Calculated properties

| crystal | space group | theory | average volume per atom [Å³/atom] | experimental value |
|---|---|---|---|---|
| CsMn4S8 | R-3m, no. 166 | r²SCAN+rVV10 | 25.9 | - |
| Co2PtS4 | Fd-3m, no. 227 | r2SCAN | 15.3 | - |
| C7H19CoN12 | P-1, no. 2 | r²SCAN+rVV10 | 8.4 | - |
| NaTl2PuI6 | R3, no. 146 | r²SCAN+rVV10 | 42.7 | - |
| FeNiGe | P21/m | r2SCAN | 12.3 | - |
| MgPt2Cu | Cmmm, no. 65 | r2SCAN | 14.3 | - |
| ZnScAlS4 | Imma | r2SCAN | 19.4 | - |
| C10H4O2S4 | P-1, no. 2 | r²SCAN+rVV10 | 12.6 | volume = 12.97 Å³/atom (173 K, diffraction) |
| CaGaSn | P63/mmc | r2SCAN | 25.6 | - |
| cubic PbVO3 | Pm-3m, no. 221 | r²SCAN+U | 11.7 | PbVO3 (P4mm): volume = 13.53 Å³/atom (300 K, diffraction) |
| KAuF4 | I4/mcm, no. 140 | r2SCAN | 17.0 | volume = 17.01 Å³/atom (diffraction) |
| NiAlCrO4 | P41 | r²SCAN+U | 9.9 | - |
| CaGa4S7 | Pmn2_1, no. 31 | r2SCAN | 23.9 | - |
| C28H24HgN2O2S2 | P-1, no. 2 | r²SCAN+rVV10 | 10.3 | - |
| Tl6Fe3Br14 | P1, no. 1 | r²SCAN+U+rVV10 | 32.5 | - |
| Li5Ce5Si4N12 | P-4b2, no. 117 | r2SCAN | 12.8 | - |